{"compound": "CdSn₃O₄", "space_group": "Cm", "method": "rev-vdW-DF2", "theoretical smallest direct gap [eV]": 0.977}
{"compound": "ScInGaN₃", "space_group": "P3m1", "system": "-2.4% biaxial strain parallel to (101̄0)", "method": "GW (G₀W₀@LDA)", "theoretical smallest direct gap [eV]": 2.922}
{"compound": "cubic strontium zirconate", "method": "GW (G₀W₀@LDA)", "theoretical smallest direct gap [eV]": 5.516}
{"compound": "HfSSe", "space_group": "P3m1", "method": "DFT-PBEsol", "theoretical smallest direct gap [eV]": 1.490}
{"compound": "B3 aluminum phosphide", "measured": "smallest direct gap = 3.62 eV (experimental value from Madelung's handbook)", "method": "HSE06+SOC", "theoretical smallest direct gap [eV]": 3.990}
{"compound": "Ca₂F₃Cl", "space_group": "R3m", "system": "P = 2 GPa", "method": "PBE0@PBE", "theoretical smallest direct gap [eV]": 8.327}
{"compound": "In₃GaP₄", "space_group": "P4̄3m", "measured": "In0.75Ga0.25P (P63mc): band gap = 1.6 eV (nanostructure, 10 K, photoluminescence assigned to band-to-band emission)", "method": "r²SCAN+rVV10", "theoretical smallest direct gap [eV]": 1.027}
{"compound": "Mg₂Hg₆SeSTe₆", "space_group": "R3m", "method": "DFT-PBEsol", "remark": "doubtful: the gap is so narrow that the bands may be crossed or inverted", "theoretical smallest direct gap [eV]": 0.018}
{"compound": "Al₂PAs", "space_group": "P4̄m2", "system": "+1.2% biaxial strain parallel to (001)", "method": "DFT (LDA)", "theoretical smallest direct gap [eV]": 1.303}
{"compound": "cubic perovskite lead titanate", "system": "relaxed from Pmmm", "method": "DFT-PBE", "theoretical smallest direct gap [eV]": 1.649}
{"compound": "SnPb₂SeTe₂", "space_group": "P3̄m1", "method": "DFT-HSE06", "theoretical smallest direct gap [eV]": 0.741}
{"compound": "GeSn5O6", "space_group": "Cm", "method": "LAK", "theoretical smallest direct gap [eV]": 1.573}
{"compound": "CdZnTe2", "space_group": "Cm", "system": "+3% biaxial strain in the (001) plane, other dimensions held", "method": "DFT-PBEsol", "theoretical smallest direct gap [eV]": 0.663}
{"compound": "ScInGa2O6", "space_group": "R3", "system": "+2.25% biaxial strain in the (0001) plane, other dimensions held", "method": "DFT-PBE", "theoretical smallest direct gap [eV]": 2.549}
{"compound": "α-cesium fluorosulfite", "system": "-3% biaxial strain parallel to (001)", "method": "PBE0@PBE", "theoretical smallest direct gap [eV]": 7.030}
{"compound": "zincblende cadmium sulfide", "measured": "band gap = 2.42 eV (sphalerite, 298 K)", "method": "GW (G₀W₀@PBE)", "theoretical smallest direct gap [eV]": 1.783}
{"compound": "SnSiO₄", "space_group": "Cmmm", "system": "-0.5% biaxial strain parallel to (001)", "method": "PBE0@PBE", "theoretical smallest direct gap [eV]": 4.850}
{"compound": "HfZrSe₄", "system": "2D sheet, biaxially strained in plane by +1%", "method": "HSE06@PBE", "theoretical smallest direct gap [eV]": 1.385}
{"compound": "stishovite (silica)", "space_group": "P4₂/mnm", "measured": "optical gap = 8.75 eV (single crystal, 290 K, optical absorption threshold)", "method": "DFT (LDA)", "theoretical smallest direct gap [eV]": 5.009}
{"compound": "Ga₂AlN₃", "space_group": "P3m1", "system": "[11̄00], [0001] shear strain component = +4.5%", "measured": "Ga2AlN3 (alloy, P63mc): band gap = 4.09 eV (film, photoluminescence peak)", "method": "PBE0@PBE", "theoretical smallest direct gap [eV]": 3.981}
{"compound": "RbLuSe₂", "space_group": "R3̄m", "method": "SCAN", "theoretical smallest direct gap [eV]": 3.094}
{"compound": "titanium dioxide (TiO₂)", "space_group": "P3₁21", "measured": "TiO2 (anatase, I41/amd): smallest direct gap = 3.98 eV (experiment quoted from earlier work)", "method": "rSCAN", "theoretical smallest direct gap [eV]": 3.846}
{"compound": "zirconium germanate (ZrGeO₄)", "space_group": "I4̄m2", "method": "HSE06@PBE", "theoretical smallest direct gap [eV]": 5.100}
{"compound": "NaLiY₂Te₄", "space_group": "Cm", "method": "DFT-PBEsol", "theoretical smallest direct gap [eV]": 0.913}
{"compound": "LiZnPS4", "space_group": "I-4", "method": "DFT-HSE06", "theoretical smallest direct gap [eV]": 4.238}
{"compound": "Mg₂PBr", "space_group": "R3m", "method": "GLLB-SC", "theoretical smallest direct gap [eV]": 2.083}
{"compound": "zinc silicon nitride (ZnSiN₂)", "space_group": "P3m1", "system": "P = 3 GPa", "method": "r²SCAN0", "theoretical smallest direct gap [eV]": 2.933}
{"compound": "Ba₂SrSn₃O₉", "space_group": "P3̄m1", "method": "PBEsol0", "theoretical smallest direct gap [eV]": 3.038}
{"compound": "gallium phosphide (GaP)", "measured": "smallest direct gap = 2.9 eV", "method": "GW (G₀W₀@PBE)", "theoretical smallest direct gap [eV]": 2.783}
{"compound": "Pt₄S₃Se₄Te", "space_group": "Pm", "system": "-1% biaxial strain parallel to (001)", "method": "rev-vdW-DF2", "remark": "doubtful: the gap is so narrow that the bands may be crossed or inverted", "theoretical smallest direct gap [eV]": 0.248}
{"compound": "Cd₂Zn₃S₃Se₂", "space_group": "R3m", "method": "mBJ", "theoretical smallest direct gap [eV]": 2.716}
{"compound": "Li₈HfO₆", "space_group": "R3̄", "system": "+1.2% biaxial strain parallel to (0001)", "method": "DFT-r2SCAN", "theoretical smallest direct gap [eV]": 6.342}